Simulation summary

Compound; Space group; Case; experiment; Functional; Remark; Result
Mn2TiS4 (010) surface; Cm, monoclinic; thickness t = 8.0 Å; -; GGA-PBEsol; doubtful; magnetic moment 0.49 μB/atom
LaLuSc2O6; Imm2; Mg substituting for Sc, 1 in 6; -; HSE; -; "total spin moment m_s of the cell 1 μB; largest on-site spin moment 0.301 μB"
ordered ScZr1.5Ti0.5NbC4; C2/m, monoclinic; -; -; HSE; -; volume 11.9 Å^3/atom
Zr4Co7Ge6; Im-3m, cubic; neutral Zr vacancy (V(Zr)), 34-atom supercell, referenced to the pure elements; -; SevenNet-0 (machine-learned potential); -; defect formation energy 3.21 eV
LaMnIn5; P4/mmm, tetragonal; Cd incorporated on the In sublattice (Cd(In)) (12-fold site), 1 out of 20; -; r²SCAN; doubtful; ΔE_sub 0.18 eV
Hf2Ti2S5Se3; Pm; Bi substituting for Se (site 1 of 3), 1 in 6; -; r²SCAN; doubtful: it includes the strain energy of another functional's geometry; ΔE_sub 2.56 eV
IrGe4; Ccce; -; -; optB88-vdW; doubtful: it includes the strain energy of another functional's geometry; formation energy 0.00 eV atom⁻¹
germanium oxide (GeO2); C2/m, monoclinic; (100) surface plane, thickness t = 13.7 Å; -; r²SCAN; -; γ_surf 0.89 J/m²
strontium orthostannate (Sr2SnO4); Cmce, orthorhombic; (110) surface plane, thickness t = 5.2 Å; -; HSE; -; "mean nearest-neighbour distance 2.112 angstrom; distance between the top and bottom atomic planes of the slab 4.587 angstrom; minimum distance between any two atoms 1.967 angstrom"
Sb4Se3Te3; Immm; (010) surface, 9.1 Å film; -; DFT-LDA; -; average DOS within approximately ±0.2 eV of the Fermi level 0.551 states/eV per atom
scandium monosilicide (ScSi); Pnma, orthorhombic; -; -; r²SCAN; -; average DOS within approximately ±0.2 eV of the Fermi level 0.464 states/eV per atom
TaPd2Cu (100) surface; I4/mmm, tetragonal; thickness t = 7.7 Å; -; HSE; -; average DOS within approximately ±0.2 eV of the Fermi level 0.480 states/eV per atom
CaF2-type platinum dialuminide; -; Si incorporated on the Pt sublattice (Si(Pt)), 1 out of 8; -; HSEsol; -; average DOS within approximately ±0.4 eV of the Fermi level 0.284 states/eV per atom
PbZn3SSe3; Pmm2, orthorhombic; -; -; GGA-PBEsol; -; formation energy -0.53 eV atom⁻¹
La2Sc2Ge2N; I4/mmm, tetragonal; neutral La antisite on the Sc site (La(Sc)), supercell size: 35 atoms; -; BLYP; -; average DOS within approximately ±0.4 eV of the Fermi level 0.651 states/eV per atom
Ti5C4N; R-3m, rhombohedral; -; -; HSE12; -; average DOS within approximately ±0.4 eV of the Fermi level 0.138 states/eV per atom
Ba2Ag3ZnAl4; P-4m2, tetragonal; neutral Al vacancy (V(Al)) (site 2 of 3), 40-atom supercell, referenced to the pure elements; -; PET-OMat-S (machine-learned potential); -; defect formation energy 0.72 eV
PdNiP; -; (100)-oriented slab, roughly 14 angstroms thick, using the ordered phase's crystallographic axes; -; optB88-vdW; -; work function 5.27 eV
LaSO (110) surface; Cmce, orthorhombic; thickness t = 8.0 Å; LaSO (Cmce): optical gap = 2.56 eV (the onset of absorption within the sulphur pairs, at an unstated temperature, by diffuse reflectance, on a powder); HSE06@PBE; -; calculated bandgap 3.02 eV
Ta2MoCrN4 (11-20) surface; P-6m2, hexagonal; thickness t = 5.7 Å; -; GGA-PBEsol; doubtful: the result may have an error that comes from the set-up or the analysis; largest on-site spin moment 2.230 μB
beta-GaSe; P63/mmc; Nb substituting for Ga, 1 in 16; -; HSE06+D3(BJ); doubtful: it includes the strain energy of another functional's geometry; ΔE_sub 2.30 eV
breyite (CaSiO3); P-1; Cu substituting for Ca (site 3 of 3), 1 in 6; -; HSE; -; ΔE_sub 6.25 eV
Ir2AuSi2; I4/mmm, tetragonal; -; -; PET-OMAD-S (machine-learned potential); without LO-TO splitting; highest phonon wavenumber at q = 0 (without LO–TO splitting) 473 cm-1
Cr3Fe2Ir4; Immm, orthorhombic; -; -; DFT-LDA; "not the ground state; doubtful"; magnetic moment 0.51 μB/atom